First-principles data

In the lab, LuS (Fm-3m) shows a formation enthalpy of -416.6 kJ/mol (powder, 298 K, Knudsen effusion mass spectrometry with Gibbs-Duhem integration). MACE-MPA-0 (machine-learned potential) gives LuS in P6_3/mmc a ΔH_f of -1.80 eV atom⁻¹.

PET-OMAD-S+D3(BJ) (machine-learned potential) predicts that Y4ScInN6 in Cm has a ΔH_f of -1.67 eV atom⁻¹.

DFT (PBEsol) gives Ti2VFe3 in P-3m1 a ΔH_f of -0.36 eV atom⁻¹.

DFT (r2SCAN) predicts that a sheet of SnNbVS6 in Cm (1 layer thick) (remark: doubtful: it includes the strain energy of another functional's geometry) has a ΔH_f of -0.87 eV atom⁻¹.

SevenNet-l3i5 (machine-learned potential) predicts that Co2Ni2SiGe in Pm has a ΔH_f of -0.39 eV atom⁻¹.

In experiments on Na2SnO3 (phase not stated), the formation enthalpy is -276 kcal/mol (298 K). WC gives Na2SnO3 in C2/c (remark: doubtful: it includes the strain energy of another functional's geometry) a ΔH_f of -1.78 eV atom⁻¹.

MACE-MPA-0+D3(BJ) (machine-learned potential) gives Ba2ZrTiO6 in Fm-3m a ΔH_f of -3.39 eV atom⁻¹.

PET-MAD-S 1.6 (machine-learned potential) gives In2AlAs3 in Cmc21 a ΔH_f of -0.44 eV atom⁻¹.

PBE+rVV10L gives 1T-HfSe2 (remark: doubtful: it includes the strain energy of another functional's geometry) a ΔH_f of -1.33 eV atom⁻¹.

PET-MAD-S 1.6 (machine-learned potential) predicts that Al4As3F3 in Cm has a ΔH_f of -1.73 eV atom⁻¹.

MACE-MPA-0 (machine-learned potential) gives YInTeSe in R3m a ΔH_f of -1.17 eV atom⁻¹.

DFT (PBE) gives ordered PdGe0.5Si0.5 in Pmn2_1 a ΔH_f of -0.49 eV atom⁻¹.

SevenNet-l3i5 (machine-learned potential) predicts that Ba3Sr3Pb2O2 in P-4m2 has a ΔH_f of -1.40 eV atom⁻¹.

PW91 predicts that InGaAlN3 in P3m1 (remark: doubtful: it includes the strain energy of another functional's geometry) has a ΔH_f of -0.66 eV atom⁻¹.

DFT (LDA) predicts that AgGaBr4 in Cmcm has a ΔH_f of -0.92 eV atom⁻¹.

DFT (PBEsol) gives Pb3ZrHfSnO9 in Cm a ΔH_f of -2.20 eV atom⁻¹.